DFT results

Task: estimate the OFR2 result for LuNiC2 in Amm2.
Answer: longitudinal speed of sound 5.84 km/s, transverse speed of sound 3.36 km/s and Debye temperature 490 K
In experiments on LuNiC2 (monoclinic CDW superstructure, Cm), the Debye temperature is 500 K (single crystal, calorimetric, low temperature specific heat).

Task: estimate the BLYP result for scheelite-type SrMoO<sub>4</sub> in I4<sub>1</sub>/a, no. 88.
Answer: longitudinal speed of sound 4.76 km/s, transverse speed of sound 2.59 km/s and Debye temperature 342 K
Experiment gives it a longitudinal speed of sound of 5.079 km/s (Hill average from single-crystal elastic constants, ultrasonic pulse), a transverse speed of sound of 2.712 km/s (Hill average from single-crystal elastic constants, ultrasonic pulse) and a Debye temperature of 252 K (scheelite, from elastic constants).

Task: estimate the r²SCAN+rVV10 result for CaBi2 in Cmcm.
Answer: longitudinal speed of sound 2.88 km/s, transverse speed of sound 1.54 km/s and Debye temperature 162 K
Measurements on it find a Debye temperature of 157 K (orthorhombic ZrSi2 type, single crystal, calorimetric, low-temperature specific heat in 500 Oe).

Q: What does LDA give for bcc Na?
A: The longitudinal speed of sound is 3.42 km/s, the transverse speed of sound is 1.66 km/s and the Debye temperature is 160 K.
Measurements on Na (Im-3m) find a longitudinal speed of sound of 3310 m/s (293 K), a transverse speed of sound of 1.7 km/s (293 K) and a Debye temperature of 157 K (single crystal, crystalline state).

Task: estimate the BLYP result for Cu<sub>3</sub>Mg(OH)<sub>6</sub>Cl<sub>2</sub> in P-3m1, no. 164.
Answer: longitudinal speed of sound 4.66 km/s, transverse speed of sound 2.61 km/s and Debye temperature 373 K

Task: estimate the r2SCAN result for NaTl-type LiIn.
Answer: longitudinal speed of sound 3.56 km/s, transverse speed of sound 1.99 km/s and Debye temperature 231 K

Task: estimate the PBE result for orthopyroxene-type MnGeO<sub>3</sub>.
Answer: longitudinal speed of sound 5.06 km/s, transverse speed of sound 2.75 km/s and Debye temperature 390 K
In experiments on it, the Debye temperature is 230 K (orthopyroxene (enstatite type), calorimetric, from heat capacity between 15.6 and 29 K). In experiments on MnGeO3 (ilmenite structure, R-3), the longitudinal speed of sound is 6.96 km/s (polycrystal) and the transverse speed of sound is 3.61 km/s (polycrystal).

Task: estimate the rVV10 result for BaIrO<sub>3</sub> in Pm-3m, no. 221.
Answer: longitudinal speed of sound 5.17 km/s, transverse speed of sound 2.59 km/s and Debye temperature 362 K
Measurements on BaIrO3 (3C) find a Debye temperature of 335 K (calorimetric, low-temperature specific heat).

Task: estimate the r2SCAN result for hcp Cd.
Answer: longitudinal speed of sound 3.05 km/s, transverse speed of sound 1.66 km/s and Debye temperature 186 K
As measured, it has a longitudinal speed of sound of 2.78 km/s (plate (bulk) velocity), a transverse speed of sound of 1.5 km/s (293 K, isotropic solid) and a Debye temperature of 165 K (calorimetric, heat capacity fit).

Q: What does PBE give for A15 Nb<sub>3</sub>Sn?
A: The longitudinal speed of sound is 4.82 km/s, the transverse speed of sound is 1.85 km/s and the Debye temperature is 235 K.
In the lab, Nb3Sn (Pm-3n) shows a Debye temperature of 234 K (polycrystal, 98.3% dense, calorimetric, T^3 term of the normal-state heat capacity below 22 K).

Q: What does BLYP give for 3C-GaP?
A: The longitudinal speed of sound is 5.85 km/s, the transverse speed of sound is 3.60 km/s and the Debye temperature is 420 K.
As measured, it has a longitudinal speed of sound of 6.32 km/s (298 K), a transverse speed of sound of 3.75 km/s and a Debye temperature of 468 K (zincblende).

Q: What does BEEF-vdW give for pyrochlore KOs<sub>2</sub>O<sub>6</sub>?
A: The longitudinal speed of sound is 6.01 km/s, the transverse speed of sound is 3.50 km/s and the Debye temperature is 470 K.
Experimentally, KOs2O6 (Fd-3m) has a Debye temperature of 280 K (β-pyrochlore).

Task: estimate the rev-vdW-DF2 result for rock-salt EuS in Fm-3m.
Answer: longitudinal speed of sound 4.26 km/s, transverse speed of sound 2.59 km/s and Debye temperature 287 K
Experiment gives EuS (Fm-3m) a Debye temperature of 208 K (calorimetric, specific heat).

Q: What does revPBE give for Al in Fm-3m?
A: The longitudinal speed of sound is 6.57 km/s, the transverse speed of sound is 3.31 km/s and the Debye temperature is 432 K.
When it is measured, the longitudinal speed of sound is 6420 m/s (298 K, rolled), the transverse speed of sound is 3080 m/s (mean value) and the Debye temperature is 375 K.

Task: estimate the SCAN result for α-CsCl.
Answer: longitudinal speed of sound 3.12 km/s, transverse speed of sound 1.78 km/s and Debye temperature 180 K
In experiments on it, the longitudinal speed of sound is 2.839 km/s (CsCl structure, polycrystal, derived from elastic constants and density, VRH average), the transverse speed of sound is 1.585 km/s (CsCl structure, polycrystal, derived from elastic constants and density, VRH average) and the Debye temperature is 168 K (CsCl structure, 0 K, from elastic constants, low-temperature limit).

Q: What does revPBE+D3 give for α-V<sub>2</sub>C?
A: The longitudinal speed of sound is 8.62 km/s, the transverse speed of sound is 4.73 km/s and the Debye temperature is 719 K.
Experimentally, VC0.5 (alloy, orthorhombic, Pbcn) has a Debye temperature of 490 K (calorimetric).